Formula; Space group; System; expt.; Functional; Remark; Result
CoOsZr2; R-3m; -; -; r2SCAN; not the ground state; "calculated density 10.43 g/cm³; mean NN distance 2.810 angstrom; cell parameter a 4.597 angstrom; unit-cell parameter c 11.26 angstrom; ⟨d⟩ from the Os site to its 8 NNs 2.815 angstrom"
Al6BP7; R3m; -; -; PET-OMat-S (machine-learned potential); -; bulk modulus B0 87 GPa
PdNa2I6; R-3; -; -; vdW-DF-cx; without LO-TO splitting; highest optical phonon frequency at Γ 191 cm-1
Pt5NiPdSi2; I-4m2; -; -; BEEF-vdW; -; formation energy per atom -0.33 eV atom⁻¹
Fe6InSb; P4/mmm; +3.6% biaxial strain in the (001) plane, other dimensions held; -; PBEsol; -; "mean NN distance 2.694 angstrom; minimum distance from Fe to its nearest neighbors 2.692 angstrom; longest center-to-vertex distance in the Fe coordination polyhedron 2.740 angstrom"
Cu3SbS4; P-43m; -3% biaxial strain in the (110) plane; unstrained Cu3SbS4 (I-42m): volume = 19.55 Å³/atom (diffraction); SevenNet-l3i5 (machine-learned potential); -; cell volume per atom 20.5 A^3/atom
Al3SiCP2N; Cm; -; -; MACE-MPA-0 (machine-learned potential); -; cell volume per atom 14.9 A^3/atom
HfAg2Br5I; I4mm; -; -; r2SCAN+rVV10; -; cell volume per atom 35.1 A^3/atom
barium hexafluoroiridate(IV); R-3m; uniaxially strained by -1.5% along [11-20]; -; r2SCAN; doubtful; energy difference ΔE with respect to the unstrained lattice 0.720 meV atom⁻¹
ZnNa2SiSe4; I-42m; -; -; PBEsol; -; "elastic stiffness constant C44 -3.60 GPa; median of the optical transition energies 5.378 eV"
AsSeF; P63mc; -; -; BLYP; "doubtful: it relaxed to a cell whose proportions differ from the given one's by over 8%; without LO-TO splitting"; highest optical phonon frequency at Γ 299 cm-1
Ti3S2Te4; P3m1; -; -; r2SCAN+D3(BJ); -; "calculated density 5.397 g/cm³; mean NN distance 2.608 angstrom; cell parameter a 3.637 angstrom; average distance from the Ti site to its first coordination shell 2.579 angstrom"
Ni4PdPt3; P4mm; -; -; PBEsol; -; magnetic moment per atom 0.49 μB/atom
CdPbSTe; R3m; under 1 GPa pressure; -; TASK; -; computed energy band gap 0.79 eV
InCu4Co; F-43m; +0.8% isotropic strain within the (001) plane; -; PBEsol+DMFT; -; computed energy band gap 0.00 eV
Al3GaAs4; R3m; -; -; PBEsol; -; cell volume per atom 22.9 A^3/atom
Ni5Pt2Fe7; P4/mmm; -; -; TASK; -; magnetic moment per atom 1.81 μB/atom
Ge13SiC2; Cm; uniaxially strained by -1% along [001]; -; PET-MAD-S 1.6+D3(BJ) (machine-learned potential); -; cell volume per atom 19.2 A^3/atom
MnAgI4; C2; -; -; MACE-MPA-0 (machine-learned potential); not the ground state; formation energy per atom -0.47 eV atom⁻¹
SrOsF6; R-3; -; -; HSE06; -; magnetic moment per atom 0.25 μB/atom
ZnSnHfN; Cmcm; -; -; HSE06; -; density of states within about 0.2 eV of the Fermi energy 0.247 states/eV per atom
HfAg3LiTe4; P-43m; -; -; PET-MAD-S 1.6 (machine-learned potential); -; frequency of the lowest Γ-point optical mode (negative values denote imaginary frequencies) 33.36 cm-1
hexagonal vanadium diboride; -; -; -; vdW-DF2; -; density of states within about 0.4 eV of the Fermi energy 0.395 states/eV per atom
Sc2Fe6N; P4/mmm; at the lattice parameters of Fe6Ga2N; -; r2SCAN; -; "density of states within about 0.2 eV of the Fermi energy 0.512 states/eV per atom; spin polarisation of the electronic states near the Fermi level -56.32 %; maximum atom-resolved spin moment 2.469 μ_B"